Crystal  Symmetry  Functional  c33 [GPa]  c44 [GPa]  c66 [GPa]  measured
Ni1 O1  Fm-3m  PBE0  391  93.3  93.3  C44 105 GPa (NaCl-type, 296 K)
cubic spinel Ge3N4  -  PBE+D3  366  221  221  -
YCu2  Imma  BLYP  89.8  19.0  14.8  -
AlB2-type ZrB2  P6/mmm  BLYP  391  218  226  C33 436 GPa (single crystal, 300 K, rectangular parallelepiped resonance), C44 248 GPa (hexagonal), C66 255.4 GPa (single crystal, 300 K, rectangular parallelepiped resonance)
face-centered cubic Pd  -  vdW-DF2  143  43.8  43.8  C44 71.7 GPa (single crystal)
YAlO3  Pnma  LAK  387  149  170  -
tetragonal BaWO4  -  rVV10  87.3  28.8  38.0  -
monoclinic Cu2GeS3  -  optB88-vdW  124  26.1  36.8  -
Fe3 Si1  Fm-3m  rVV10  275  148  148  C44 135 GPa (single crystal, 293 K, ultrasonic)
rock-salt SrO  -  revPBE+D3  176  52.7  52.7  C44 56 GPa (single crystal, single-crystal ultrasonics)
KI  Fm-3m  vdW-DF2  31.5  3.9  3.9  C44 3.7 GPa (cubic, single crystal, 298 K)
pyrite-type MnS2  -  LAK  116  37.4  37.4  -
YAB (YAl3(BO3)4)  R32  PBE0  273  74.5  102  C33 270.9 GPa (295 K, ultrasonic pulse-echo), C44 74.9 GPa (295 K, ultrasonic pulse-echo)
Ag1 Au1 Te4  P2/c  RPBE  50.7  10.1  12.4  -
O'3-NaNiO2  -  r2SCAN+rVV10  221  76.4  89.5  -
CaGeO3 perovskite  Pnma  revPBE  276  104  123  -